Within r2SCAN, a $\mathrm{F_{O}}$ center (site 3 of 12) in Sr$_{3}$LaTa$_{2}$Fe$_{2}$O$_{12}$ in P1, #1 (doped with 8.33% fluorine) is found to have a lattice constant a of 5.752 Å, a lattice constant b of 5.719 Å, a lattice constant c of 7.896 Å, a mean distance from the doped site to its 2 nearest neighbours of 2.223 Å and a change in volume per atom of 2.476 %.

Within SCAN+rVV10, a $\mathrm{Se_{N}}$ center in Ti$_{3}$InN in R$\bar{3}$m, #166 (site fraction 1/7) (remark: doubtful: it includes the strain energy of another functional's geometry) is found to have a substitution energy of 3.79 eV.

A neutral N vacancy (next to 2 Al and 2 Ga) in GaAl3N4 in P-4m2 (32-atom cell) was studied in r²SCAN+rVV10 (remark: doubtful), where its net spin moment of the cell equals 0.500 μB and its largest spin moment on one atom equals 0.019 μB.

A sheet of GeS in P63mc (2 layers) was studied in rev-vdW-DF2 (remark: doubtful), where its electron affinity equals 5.08 eV. When GeS (Pnma) is measured, the electron affinity is 4.11 eV (photoemission ionisation energy minus band gap).

A $\mathrm{Ge_{As}}$ center (next to 3 Au and 6 Ca) in CaAuAs in P31m, #157 (site fraction 1/9) was studied in HSE06, where its calculated gap between filled and empty levels equals 0.000 eV.

A $\mathrm{Ca_{Pt}}^{×}$ center in CaPt$_{4}$P$_{2}$ in P4$_{2}$/mnm, #136 (pure-element reservoirs, 28-atom supercell) was studied in LAK (remark: doubtful: it includes the strain energy of another functional's geometry), where its formation energy equals -0.57 eV.

a (10$\bar{1}$0)-oriented LaScPd$_{2}$Ga$_{2}$ surface in P$\bar{3}$m1, #164 (slab thickness = 11.5 Å) was studied in PBEsol, where its work function equals 4.40 eV.

The (110) surface of AuBiO2 in P21/m (9.2 Å film) was studied in HISS, where its calculated band gap equals 2.71 eV.

Within r²SCAN+D3(BJ), a $\mathrm{V_{S}}^{×}$ center (site 3 of 5) in ordered Hf$_{0.75}$Zr$_{0.25}$S$_{1.25}$Te$_{0.75}$ in Pm, #6 (cell size N$_{atoms}$ = 24) is found to have a mean outward shift of the defect site's first shell of neighbours of 0.097 Å and a largest shift of a host atom of 0.122 Å.

Within HSE06, a (010)-cut slab of Cs$_{2}$Se (thickness ≈ 10 Å, Tl substituted for the outermost Cs) is found to have an ionization potential of 4.65 eV.

Within PBEsol, a (110)-oriented LaSc$_{2}$Ni surface in P4/mmm, #123 (slab thickness = 6.9 Å) is found to have a work function of 3.12 eV.

Within r2SCAN, Ag substituting for Mg in Mg2CdZn2Te5 in I-4m2 (1 in 10) is found to have a substitution energy of 2.67 eV.